At the r²SCAN level, VS (space group Cmcm) (remark: doubtful: a missing or small moment may come from starting with too little spin, or none) shows an electronic density of states near the Fermi level (within about 0.4 eV) of 0.759 states/eV per atom.
According to AM05, an atomically thin sheet of NiCrS₂Br₂ (remark: doubtful) has a spin polarization P close to the Fermi level of -33.53 %.
At the PET-MAD-S 1.6+D3(BJ) (machine-learned potential) level, BiSb3SeTe5 (space group Cm) (-2% biaxial strain in the (001) plane) shows a volume per atom of 31.8 Å³ per atom.
At the AM05 level, HfNb2VC4 (space group R3m) shows an electronic density of states near the Fermi level (within about 0.2 eV) of 0.412 states/eV per atom.
According to GLLB-SC, ordered GeS₀.₂₅Se₀.₇₅ (space group Pm, #6) (-2.4% biaxial strain in the (001) plane) (remark: doubtful: the k-points may have missed a band edge, or a crossing of bands) has an electron band mass of 0.23 m₀.
At the PET-OMat-S+D3(BJ) (machine-learned potential) level, ScAgSe₂ (space group P2₁2₁2₁, #19) shows a formation enthalpy of -1.10 eV atom⁻¹.
Measurements on GeO2 (rutile, P42/mnm) find a band gap of 4.68 eV. At the PBE0 level, germanium oxide (GeO₂) (space group I4₁/amd, #141) shows a calculated electronic band gap of 4.99 eV.
According to PBE, strontium zirconium oxide (SrZrO₃) (space group Imma, #74) (-1.6% biaxial strain in the (001) plane) has a calculated electronic band gap of 3.57 eV.
According to PBE, Cs3LuCl3Br3 (space group R3m) (at 1 GPa) has a volume per atom of 41.3 Å³ per atom.
According to r²SCAN, In4SeS3 (space group Pm) has a calculated smallest valence-to-conduction band gap at the same k-point of 1.997 eV.
When WSi2 (I4/mmm) is measured, the volume is 13.48 Å³/atom (diffraction). According to WC, tungsten silicide (WSi₂) (space group Fm3̄m, #225) has a volume per atom of 16.7 Å³ per atom.
According to PBEsol, ordered ZnS₀.₅Se₀.₅ (space group P3m1, #156) (-0.8% biaxial strain in the (0001) plane) has an electron band mass of 0.13 m₀.
Experimentally, Al2SiO5 (andalusite, Pnnm) has a density of 3.2 g/cm³. At the PBEsol level, Al₂SiO₅ (space group C2/c, #15) shows a density of 3.959 g/cm3, a mean nearest-neighbor separation of 1.784 Å, a cell length a of 9.431 Å, a b-axis lattice constant of 4.682 Å, a lattice parameter c of 6.640 Å and a lattice angle β of the conventional cell of 112.0 °.
According to PBE, Rb3Na2Br5 (space group I4/mmm) (at 8 GPa) has an electron band mass of 0.33 m₀.
According to Stillinger-Weber (force field), ordered ZnSe₀.₅Te₀.₅ (space group P3m1, #156) (+1% uniaxial strain along [0001]) (remark: without LO-TO splitting) has a highest-frequency Γ mode without LO–TO splitting of 313 cm^-1.
At the PBE0@PBE level, an atomically thin sheet of WMo₂S₄TeSe shows a calculated electronic band gap of 2.92 eV.